Computed values

revPBE predicts that HfCo3C2 (No. 191) has a heat of formation of -0.07 eV per atom.
r2SCAN gives K4SbTaO6 (No. 143) a heat of formation of -2.04 eV per atom.
LDA gives BaPbZr2O6 (No. 38) a heat of formation of -3.26 eV per atom.
SevenNet-l3i5 (machine-learned potential) gives Heusler Ni2MnSn a heat of formation of -0.20 eV per atom. In experiments on it, the formation enthalpy is -119 kJ/mol (give or take 0.03, by high-temperature direct reaction calorimetry).
PET-OMAD-S+D3(BJ) (machine-learned potential) predicts that As2SeTe2 (No. 12) has a heat of formation of 0.01 eV per atom.
PBE predicts that Au5Sb (No. 155) has a heat of formation of 0.03 eV per atom.
PBEsol gives GaVO4 (Cmmm) a heat of formation of -2.11 eV per atom.
PBE predicts that ScPb2NbO6 (No. 123) (remark: doubtful: it includes the strain energy of another functional's geometry) has a heat of formation of -2.25 eV per atom.